gallium antimonide-I was studied in DFT-PBE (remark: doubtful: the k-mesh, or the interpolation on it, may be too coarse), where its B0 equals 45 GPa. In experiments on it, the bulk modulus is 56 GPa (zincblende).

Within DFT-PBE, the point defect Ge_Ga (site 2 of 2) in ordered In0.625Ga0.375N (space group P-4) (on 1 of 6 sublattice sites) is found to have a cell length a of 4.871 Å, a cell parameter along the c axis of 9.637 Å, a doped-site bond distance d_avg, averaged over the 4 nearest neighbours of 1.923 Å and a change in cell volume per atom of 0.415 %.

Zn2MgSrRb4F12 (space group I4/mmm) was studied in revPBE+D3(BJ) (remark: doubtful: it includes the strain energy of another functional's geometry), where its mixing energy relative to Rb2MgZnF6 and Rb2SrZnF6 in the P4/mmm structure equals -15.97 meV per atom.

The (11-20) surface of ScAlN2 (space group P3m1) (8.4 Å film) was studied in DFT-PBEsol, where its ionization potential equals 4.33 eV.

InGaMgO4 (space group R3m) was studied in DFT-PBE (remark: doubtful: it includes the strain energy of another functional's geometry), where its enthalpy of formation equals -1.94 eV atom⁻¹.

Within DFT-HSE06, WSSe (space group R3m) is found to have a computed direct gap Eg,dir of 2.282 eV. When WSSe (alloy, P63/mmc) is measured, the optical gap is 1.77 eV (1 layer, micro-photoluminescence peak).

The (11-20) surface of AlB2-type VB2 (space group P6/mmm) (4.5 Å film) was studied in DFT (LDA), where its DOS near EF (about ±0.2 eV) equals 0.520 states/eV per atom.

Sn2Ge4Se3Te3 (space group Cm) was studied in HSE06@PBE, where its computed direct gap Eg,dir equals 0.457 eV.

The (001) surface of PdTe2 (space group Pa-3) (6.6 Å film) was studied in DFT-PBEsol, where its surface energy σ equals 0.35 J/m2.

Within DFT-PBE, the point defect Mo_V in vanadium aluminum carbide MAX phase (space group P6_3/mmc) (on 1 of 16 sublattice sites) is found to have a DOS near EF (about ±0.4 eV) of 0.567 states/eV per atom.

A thin film exposing the (110) face of tungsten (~11 Å thick, outermost W replaced by Mo) was studied in DFT-PBE, where its DOS near EF (about ±0.2 eV) equals 0.777 states/eV per atom.

Within MEAM (force field), NiCo4Fe2 (space group C2/m) is found to have a volume per atom of 11.3 A^3/atom.

Within HSE06@PBE, rubidium hexafluoroarsenate (space group R-3) is found to have a computed direct gap Eg,dir of 8.088 eV.

MoW2Si6 (space group C222) was studied in DFT (LDA), where its B0 equals 236 GPa.

A neutral Cl-on-As antisite in Ca3AsCl3 (space group Pm-3m) (28-atom cell, from the pure elements) was studied in AM05 (remark: doubtful: it includes the strain energy of another functional's geometry), where its ΔEf equals 1.15 eV.

Cu4Pt (001) (space group Immm) (19.5 Å thick) was studied in SevenNet-l3i5 (machine-learned potential), where its surface energy σ equals 1.83 J/m2.